First-principles data

Q: What does r2SCAN, for the best-conducting or the mean polarisation give for tetragonal SrAuSi₃ (I4mm, No. 107) (remark: above a zero of ε1 at 1.48 eV that is too damped to count)?
A: The lowest plasmon energy for the electric field along the most conductive direction or averaged over directions is 15.23 eV.

Q: What does DFT-r2SCAN give for cubic MgCdO₂ (Fd3̄m, No. 227)?
A: The m_e* is 0.26 mₑ.

Q: What does DFT-r2SCAN give for hexagonal Sc₆OsTe₂ (P6̄2m, No. 189)?
A: The RMS Fermi velocity v_F,rms is 1.77 10⁵ m/s and the largest plasma frequency divided by the smallest is 1.29.

Task: estimate the DFT-HSE06 result for monoclinic Hf₇O₁₀F₈ (P2₁/m, No. 11) (remark: without LO-TO splitting).
Answer: highest phonon wavenumber at q = 0 (without LO–TO splitting) 887 1/cm

Task: estimate the DFT-r2SCAN result for Sr2LaNbO6 (P21) (remark: without LO-TO splitting).
Answer: highest phonon wavenumber at q = 0 (without LO–TO splitting) 726 1/cm

Q: What does r2SCAN+U give for monoclinic Mg₂CoMo₂O₅ (C2/m, No. 12)?
A: The volumetric mass density is 6.20 g/cm^3, the decomposition energy ΔE_d (compound minus competing phases) is 428 meV/atom and the DOS at E_F is 0.08 per eV per atom.

Q: What does HSE06 with spin-orbit coupling give for orthorhombic AuScHCl (Cmc2₁, No. 36)?
A: The overall single-axis fraction of the CBM spin texture (HSE06) is 62 %, the ΔE_valley (VBM, HSE06) is 0.000 meV and the E_g^dir − E_g (HSE06+SOC) is 0.27 eV.

Q: What does DFT-r2SCAN give for Li2GeWN4 (Pmn21) (temperature: 300)?
A: The 4-phonon to total scattering rate ratio for heat-carrying modes (phonon BTE, r2SCAN, 300 K) is 3 % and the phonon MFP at 50% of cumulative κ_L at room temperature from the Boltzmann transport equation with r2SCAN is 95.4 nm.

Task: estimate the DFT-HSE06 result for orthorhombic LiGaTeS (I2₁2₁2₁, No. 24).
Answer: calculated direct gap E_g^dir 3.00 eV and calculated band-gap energy (incl. SOC) 2.80 eV

Q: What does DFT-r2SCAN give for orthorhombic NaTiON (Pbcm, No. 57)?
A: The calculated E_gap is 0.35 eV.

Task: estimate the DFT-r2SCAN result for cubic RaOs₄Sb₁₂ (Im3̄, No. 204).
Answer: mean atomic volume 24.6 Å³ per atom

Task: estimate the r2SCAN+rVV10 result for ThReSi3 (I4mm).
Answer: volumetric mass density 9.13 g/cm^3, atomisation energy per atom 6.27 eV/atom and DOS at E_F 0.465 per eV per atom

Q: What does DFT-r2SCAN give for orthorhombic Ac₂Hf₃O₉ (Imm2, No. 44)?
A: The magnetic moment is 0.00 μB/atom.

Task: estimate the r2SCAN+rVV10 result for Pb2MgF6 (P-3m1).
Answer: volumetric mass density 7.94 g/cm^3, decomposition energy ΔE_d (compound minus competing phases) 52 meV/atom and atomisation energy per atom 4.46 eV/atom

Task: estimate the DFT-r2SCAN result for orthorhombic LiHCl₂ (Pnnm, No. 58).
Answer: mean atomic volume 16.6 Å³ per atom

Task: estimate the DFT-r2SCAN result for InS (Pnnm).
Answer: formation energy from the elements -0.70 eV/atom
In the lab, it shows a formation enthalpy of -33 kcal/mol (298 K).

Task: estimate the DFT-HSE06 result for rhombohedral Tl₂Mg(CO₃)₂ (R3̄m, No. 166).
Answer: formation energy from the elements -1.58 eV/atom

Task: estimate the r2SCAN+rVV10 result for orthorhombic Cs₄AgSnBi₂ (Pma2, No. 28).
Answer: formation energy from the elements -0.42 eV/atom

Q: What does time-dependent LDA give for trigonal Li₂ThI₆ (P3̄1m, No. 162)?
A: The energy of the dominant peak in the electron energy-loss spectrum from time-dependent DFT is 15.6 eV.

Task: estimate the DFT-r2SCAN result for β-NaFeO2-type magnesium tin nitride.
Answer: volumetric mass density 5.10 g/cm^3 and atomisation energy per atom 4.14 eV/atom

Task: estimate the DFT-r2SCAN result for orthorhombic V₂C (divanadium carbide) (Pnnm, No. 58).
Answer: mean atomic volume 10.8 Å³ per atom
Experiment gives V2C (Pbcn) a volume of 10.99 Å³/atom (diffraction).

Task: estimate the DFT-r2SCAN result for monoclinic WAl₄ (Cm, No. 8).
Answer: mean atomic volume 15.8 Å³ per atom

Task: estimate the r2SCAN+rVV10 result for RuAsP (P2/m).
Answer: mean atomic volume 15.6 Å³ per atom

Q: What does DFT-PBEsol give for monoclinic KAlSi₂O₆ (P2₁, No. 4)?
A: The volumetric mass density is 2.41 g/cm^3.
When KAlSi2O6 (low leucite, tetragonal, I41/a) is measured, the density is 2.47 g/cm³ (293 K).